Computed values

crystal & space group & system & functional & remark & result & experimental value \\
\hline
Se4O9 & R-3 & -1% biaxial strain in the (0001) plane & MACE-MPA-0+D3(BJ) (machine-learned potential) & without LO-TO splitting & maximum zone-center phonon frequency (no LO-TO splitting) 737 cm⁻¹ & - \\
ordered Ba$_{0.25}$Sr$_{0.5}$Ca$_{0.25}$Se & No. 10 & - & PET-OMAD-S+D3(BJ) (machine-learned potential) & without LO-TO splitting & maximum zone-center phonon frequency (no LO-TO splitting) 192 cm⁻¹ & - \\
ordered In$_{0.75}$Al$_{0.25}$As$_{0.75}$Sb$_{0.25}$ & No. 25 & - & HSE06 & - & V/N 28.6 Å3/atom & - \\
rubidium potassium sodium phosphide RbKNaP & No. 216 & - & PBEsol & - & CBM effective mass 0.13 mₑ & - \\
intermetallic MgPd$_2$Ag$_3$ & No. 191 & - & HSEsol & - & V/N 18.2 Å3/atom & - \\
hexagonal Mg$_3$BN$_3$ & - & (0001) plane strained biaxially by +1.5%, remaining dimensions unchanged & rVV10 & - & strain energy 4.033 meV atom⁻¹; average in-plane stress (tensile positive) 3.280 GPa & - \\
niobium titanium carbide NbTi$_2$C$_2$ & No. 166 & - & SG4 & - & ΔE$_f$ -0.75 eV per atom & - \\
intermetallic TaMoW$_8$ & No. 2 & - & EAM (force field) & - & V/N 16.0 Å3/atom & - \\
silver nickel aluminum oxide AgNi$_2$AlO$_4$ & No. 121 & - & HSE06 & - & largest on-site spin moment 1.640 μB & - \\
Al3BP3Sb & Amm2 & - & PET-MAD-S 1.6 (machine-learned potential) & - & ΔE$_f$ -0.39 eV per atom & - \\
In$_7$P$_5$As$_2$ & No. 160 & - & SCAN+rVV10 & - & calculated minimum direct band gap 0.403 eV & - \\
potassium gold sulfide KAuS$_3$ & No. 15 & - & r2SCAN & - & ΔE$_f$ -0.55 eV per atom & - \\
Au3Ge & Pm-3m & - & vdW-DF3-opt2 & without LO-TO splitting & maximum zone-center phonon frequency (no LO-TO splitting) 123 cm⁻¹ & - \\
ordered Cd$_{0.25}$Zn$_{0.75}$S & No. 160 & - & r2SCAN+D3(BJ)-ATM & - & calculated minimum direct band gap 2.085 eV & Cd0.25Zn0.75S (alloy, P63mc): band gap = 3.2 eV (film, optical absorption) \\
titanium sulfide Ti$_2$S$_3$ & No. 12 & - & r2SCAN & without LO-TO splitting & maximum zone-center phonon frequency (no LO-TO splitting) 396 cm⁻¹ & - \\
LaLuNSeF & No. 12 & - & PBEsol & - & elastic-constant Debye temperature T$_D$ 255.9 K & - \\